Simulation summary

| Crystal | Symmetry | Case | Method | Calculated energy gap [eV] | lab value |
|---|---|---|---|---|---|
| Na4CdAs2 (sodium cadmium arsenide) | No. 166 | - | GW (G₀W₀@HSE06) | 1.61 | - |
| UAuSb2 (uranium gold antimonide) | No. 129 | +1% biaxial strain in the (001) plane | HSEsol | 0.00 | - |
| SrCa3Pt2Pd intermetallic | No. 160 | R3m order with 25% unlike pairs | r²SCAN+SOC | 0.00 | - |
| Bi2GeO5 | No. 36 | -3.6% uniaxial strain along [010] | PBE0-1/3 | 5.25 | Bi2GeO5 (orthorhombic, Cmc21): optical gap = 3.35 eV (powder, nanostructure, from absorption edge near 370 nm, nanosheet microflowers, UV-vis diffuse reflectance) |
| MoCo2Pt intermetallic | No. 139 | at 5 GPa | optB88-vdW | 0.00 | - |
| In3Ga3PAs5 | No. 146 | - | SCAN | 0.00 | - |
| GeSiCSn | No. 24 | -1% uniaxial strain along [010] | HSEsol | 0.87 | - |
| NaSrHfNbO6 | No. 216 | +2% biaxial strain in the (001) plane | PBE0@PBE | 4.99 | - |
| ScRh5Sb (scandium rhodium antimonide) | No. 123 | - | r²SCAN | 0.00 | - |
| Cr5B3 (chromium boride) | No. 140 | at 12 GPa | WC | 0.00 | Cr5B3 (I4/mcm) at ambient pressure: band gap = 0 eV (metallic, no gap) |
| Zr2Ti4GeAs2 | No. 38 | at 4.5 GPa | AM05 | 0.00 | - |
| Sr4Ag3Sn intermetallic | No. 25 | - | HLE17 | 0.00 | - |
| FeS2I | No. 12 | +1.5% biaxial strain in the (001) plane | HSE | 0.00 | - |
| Cs2Zn2SbP | No. 187 | - | HSE | 0.42 | - |
| Mg2Zn3Se2O3 | No. 1 | - | mBJ | 2.68 | - |
| BaNiCl6 (barium nickel chloride) | No. 166 | at 1 GPa | HSE | 0.96 | - |
| FeCo5Li2 | I4/mmm | - | r²SCAN | 0.00 | - |
| Rb2PbCd2Se4 (rubidium lead cadmium selenide) | No. 12 | at 6 GPa | M05 | 2.85 | - |
| MgSnP2O8 | C2/m | +0.5% biaxial strain in the (010) plane | B3PW91 | 5.14 | - |
| In5PAs4 | No. 82 | at 3 GPa | BEEF-vdW | 0.00 | - |
| As9Se4S2 | No. 2 | - | r²SCAN+rVV10 | 0.00 | - |
| C2N4O4S3 | No. 15 | at 4.5 GPa | DSH | 3.26 | - |
| Cr6IrRh | Pm-3 | - | LDA | 0.00 | - |
| Sr2MoO4 | I4/mmm | on the lattice of Sr2VO4 | TPSS | 0.00 | unstrained Sr2MoO4 (I4/mmm): band gap = 0 eV (a metal, no gap) |